- WSiC2 [P63mc]: DFT (PBE) average volume per atom 11.8 A^3/atom
- MnP-type ruthenium monophosphide: PET-MAD-S 1.6 (machine-learned potential) average volume per atom 13.6 A^3/atom
- NiPtCd2Al8 [P2/m]: DFT (PBEsol) average volume per atom 18.0 A^3/atom
- NaNCO [Cm]: DFT (PBE) average volume per atom 14.9 A^3/atom
- Sr2TiZrO6 [P4/mmm]: DFT (PBEsol) average volume per atom 13.0 A^3/atom
- cesium hexafluorostannate [P-3m1]: PET-MAD-S 1.6 (machine-learned potential) average volume per atom 19.1 A^3/atom
- Sb4Se3Te3 [C2/m]: PET-OMat-S (machine-learned potential) average volume per atom 32.4 A^3/atom
- NiAl5 [Cmmm]: EAM (force field) average volume per atom 14.6 A^3/atom
- GeSn2N4 [P21/m]: MACE-MPA-0 (machine-learned potential) average volume per atom 15.5 A^3/atom
- PbSi2C2Sn [Cm]: PET-OMAD-S (machine-learned potential) average volume per atom 18.1 A^3/atom
- CdSb-type zinc monoantimonide: SevenNet-0 (machine-learned potential) average volume per atom 25.3 A^3/atom; vs lab value: volume 24.41 Å³/atom (diffraction)
- Co2AgCu [Cm]: DFT (PBEsol) average volume per atom 12.3 A^3/atom